{"formula": "chalcopyrite ZnSiAs₂", "sg": "I4̄2d", "xc": "r²SCAN+rVV10, an upper bound", "ferroelectric double-well depth [meV per atom]": 0.0, "polarization switching barrier [meV per atom]": 0.0}
{"formula": "double perovskite Ba₂NiMoO₆", "sg": "Fm3̄m", "case": "temperature: 300", "xc": "Boltzmann equation in the hybrid HSE06", "mean relative phonon linewidth at 300 K (BTE, HSE06) [%]": 1.63, "fractional contribution of the wave-like channel to κ_ph at T = 300 K (BTE, HSE06 force constants) [%]": 5.06}
{"formula": "trigonal Al2 Cu3 Sc1", "sg": "P3̄m1", "xc": "DFT (r2SCAN)", "E_f [eV per atom]": -0.3}
{"formula": "Cu2GeSeS2", "sg": "Cc", "xc": "DFT (r2SCAN)", "ion-clamped dielectric constant (r²SCAN)": 12.50}
{"formula": "orthorhombic O5 Ti2 V1", "sg": "Cmcm", "xc": "r²SCAN+U", "calculated density [g/cc]": 4.06, "formation energy with respect to competing phases [meV per atom]": 32, "density of states at the Fermi energy [per eV per atom]": 0.21}
{"formula": "wurtzite CdS", "sg": "P6₃mc", "xc": "r²SCAN's bands fitted to HSE06's (with spin-orbit coupling)", "E_g of the adopted band structure in HSE06 with spin-orbit interaction [eV]": 2.21}
{"formula": "La3Pd4Zn4", "sg": "Immm", "xc": "DFT (r2SCAN)", "London magnetic penetration depth of the defect-free crystal (r2SCAN plus any SOC correction) [nm]": 66, "ξ_0 (clean limit, r2SCAN + any SOC correction) [nm]": 658, "product λ⟨ω²⟩ of EPC constant and mean square phonon frequency [meV²]": 58.7, "α²F-weighted log-average phonon energy from r2SCAN, including any correction for SOC [meV]": 8.3}
{"formula": "WC-type VN", "xc": "r²SCAN, for the best-conducting or the mean polarisation", "remark": "above a zero of ε1 at 0.24 eV that is too damped to count", "lowest plasmon energy for the electric field along the most conductive direction or averaged over directions [eV]": 14.17}
{"formula": "orthorhombic Ca1 Se2 Zn1", "sg": "Pmn2₁", "xc": "r²SCAN+rVV10", "calculated density [g/cc]": 4.60, "formation energy with respect to competing phases [meV per atom]": 137, "cohesive energy E_c [eV per atom]": 3.77}
{"formula": "orthorhombic Ag3 P1 Se4", "sg": "Pmn2₁", "xc": "DFT (r2SCAN)", "atomic volume [A^3/atom]": 24}
{"formula": "AgCuGa2Te2Se2", "sg": "C2", "xc": "r²SCAN+rVV10", "calculated minimum vertical gap between the valence and conduction bands [eV]": 0.60}
{"formula": "monoclinic Ag2 Cd1 S1 Sn1 Te3", "sg": "Cm", "xc": "hybrid DFT (HSE06)", "lattice thermal conductivity along the a axis at 300 K from the Boltzmann transport equation with HSE06 [W/mK]": 1.34, "lattice thermal conductivity along the b axis at 300 K from the Boltzmann transport equation with HSE06 [W/mK]": 1.26, "phonon thermal conductivity along c at 300 K from Boltzmann transport calculations with the HSE06 hybrid functional [W/mK]": 1.21, "cutoff MFP giving half of the total lattice thermal conductivity at 300 K by the BTE with the HSE06 hybrid functional [nm]": 84.2, "isotropic average of κ_l at 300 K in the absence of isotopic disorder (HSE06 Boltzmann transport calculation) [W/mK]": 1.24, "relative contribution of four-phonon processes to the scattering of heat-carrying modes at 300 K, from the Boltzmann transport equation with HSE06 [%]": 21.1}
{"formula": "geikielite (MgTiO3)", "sg": "R-3", "xc": "a learned potential, at 300 K with vibrations, on a structure that the potential relaxed and DFT didn't", "mean atomic volume at T = 300 K from a machine-learned force field with lattice vibrations [A^3/atom]": 10.26, "experiment": "volume = 10.25 Å³/atom (diffraction)"}
{"formula": "hexagonal Al1 Cd1 Gd3 S7", "sg": "P6₃", "xc": "DFT (r2SCAN)", "r2SCAN BTE mean free path Λ_50 at 50% thermal conductivity accumulation at 300 K [nm]": 38.7, "four-phonon scattering fraction for heat-carrying modes at 300 K from the Boltzmann transport equation with r2SCAN [%]": 5.7}
{"formula": "CdGeO₃ ilmenite", "sg": "R3̄", "xc": "optB86b-vdW", "magnetization M [μB per atom]": 0.0}
{"formula": "tetragonal Bi1 Gd2 O2", "sg": "I4/mmm", "xc": "DFT (r2SCAN)", "magnetization M [μB per atom]": 0.0}
{"formula": "cubic Co1 Sc1 Te1", "sg": "F4̄3m", "xc": "hybrid DFT (HSE06)", "calculated VBM–CBM gap [eV]": 1.3}
{"formula": "trigonal Bi2 Sn2 Te5", "sg": "P3̄m1", "case": "(0001) surface plane", "xc": "r²SCAN+rVV10", "ionization potential (IP) [eV]": 5.1}
{"formula": "rhombohedral S1 Se2 Te1 Zn4", "sg": "R3m", "xc": "hybrid DFT (HSE06)", "magnetization M [μB per atom]": 0.0}
{"formula": "cubic Mg1 Mo2 O4", "sg": "Fd3̄m", "xc": "r²SCANh", "calculated minimum vertical gap between the valence and conduction bands [eV]": 2.49, "calculated band gap with SOC [eV]": 2.48, "calculated density [g/cc]": 5.70, "formation energy with respect to competing phases [meV per atom]": 119}
{"formula": "chalcopyrite-type ZnSnP₂", "xc": "r²SCAN+rVV10", "κ_ph,a (300 K, r2SCAN BTE) [W/mK]": 39.94, "lattice thermal cond. κ_latt ∥ b (T = 300 K, r2SCAN, Boltzmann eq.) [W/mK]": 39.94, "lattice contribution to the c-axis thermal conductivity at 300 K from Boltzmann transport theory at the r2SCAN level [W/mK]": 41.02, "r2SCAN BTE mean free path Λ_50 at 50% thermal conductivity accumulation at 300 K [nm]": 436.0, "mean κ_lat at 300 K with no phonon–isotope scattering (r2SCAN phonon BTE) [W/mK]": 46.40, "four-phonon scattering fraction for heat-carrying modes at 300 K from the Boltzmann transport equation with r2SCAN [%]": 15.7, "experiment": "thermal conductivity = 4.2 W/(m K) (polycrystal, 300 K, flash thermal diffusivity)"}
{"formula": "tetragonal Ag2 Pd5 Sb1", "sg": "I4/mmm", "xc": "DFT (r2SCAN)", "atomic volume [A^3/atom]": 16}
{"formula": "Sc7In3N2", "sg": "I4/mmm", "xc": "DFT (r2SCAN)", "calculated density [g/cc]": 4.89, "formation energy with respect to competing phases [meV per atom]": 62, "cohesive energy E_c [eV per atom]": 4.84, "density of states at the Fermi energy [per eV per atom]": 0.18}
{"formula": "orthorhombic Cr1 O1 S2 Sc1", "sg": "Pnma", "xc": "DFT (r2SCAN)", "calculated Kane energy E_P of the lowest direct interband transition [eV]": 0.55}
{"formula": "tetragonal Mg2 P4 Si1 Sn1", "sg": "I4̄", "xc": "hybrid DFT (HSE06)", "calculated VBM–CBM gap [eV]": 2.3}
{"formula": "trigonal C3 Nb2 Zr1", "sg": "P3̄m1", "case": "spin-orbit: if heavy", "xc": "DFT (r2SCAN)", "ρ(300 K) for 8 nm × 8 nm wire (r2SCAN, SOC-corrected where applicable) [μΩ·cm]": 41.5}
{"formula": "orthorhombic Al5 Co1 Mn1", "sg": "Cmcm", "xc": "DFT (r2SCAN)", "bulk modulus B_0 [GPa]": 116}
{"formula": "monoclinic Ca1 Cl2 N2 Sr3", "sg": "Cm", "xc": "HSE06 with spin-orbit coupling", "HSE06 spin splitting at the conduction band minimum [meV]": 0.000, "HSE06+SOC band gap [eV]": 2.97, "VB-edge spin splitting Δ_v from HSE06 [meV]": 3, "coefficient of the k-linear term in the valence-band-edge spin splitting calculated with HSE06 [eV Å]": 0.03, "linear spin-splitting coefficient at the conduction band minimum (HSE06) [eV Å]": 0.00, "difference between the minimum direct gap and the fundamental gap (HSE06+SOC) [eV]": 0.01}
{"formula": "orthorhombic Nb1 Ni1 P1", "sg": "Pnma", "xc": "r²SCAN+rVV10", "E_f [eV per atom]": -0.9}
{"formula": "orthorhombic Ca1 Ir1 O3", "sg": "Pnma", "xc": "DFT (r2SCAN)", "calculated density [g/cc]": 8.15, "formation energy with respect to competing phases [meV per atom]": 39, "cohesive energy E_c [eV per atom]": 5.41, "density of states at the Fermi energy [per eV per atom]": 0.32}
{"formula": "tetragonal Cu3 Ga1 S4", "sg": "I4̄2m", "xc": "DFT (r2SCAN)", "remark": "without scattering by electrons; metallic, and in good metals electrons carry most of the heat; the lattice part leaves out scattering by electrons, so may be too high", "electron thermal conductivity k_e at 300 K (WF law) [W/mK]": 26.00, "κ_ph,a (300 K, r2SCAN BTE) [W/mK]": 20.91, "lattice thermal cond. κ_latt ∥ b (T = 300 K, r2SCAN, Boltzmann eq.) [W/mK]": 20.91, "lattice contribution to the c-axis thermal conductivity at 300 K from Boltzmann transport theory at the r2SCAN level [W/mK]": 22.43, "mean κ_lat at 300 K with no phonon–isotope scattering (r2SCAN phonon BTE) [W/mK]": 21.80, "maximum directional lattice thermal conductivity at 300 K from the Boltzmann transport equation with r2SCAN [W/mK]": 22.43}
{"formula": "Mg2TiO4", "sg": "P4122", "xc": "DFT (r2SCAN)", "atomic volume [A^3/atom]": 11}